In the lab, SnCl2 (Pnma) shows a band gap of 3.9 eV (300 K, diffuse reflectance). cotunnite-type SnCl2 (Pnma) (on the r2SCAN+rVV10 structure) was studied in evGW0, where its calculated E_gap equals 5.0 eV.
In the lab, ZnGeP2 (I-42d) shows a band gap of 2.0 eV (single crystal, absorption edge and electroreflectance). chalcopyrite ZnGeP2 was studied in HSEsol, where its calculated E_gap equals 1.8 eV.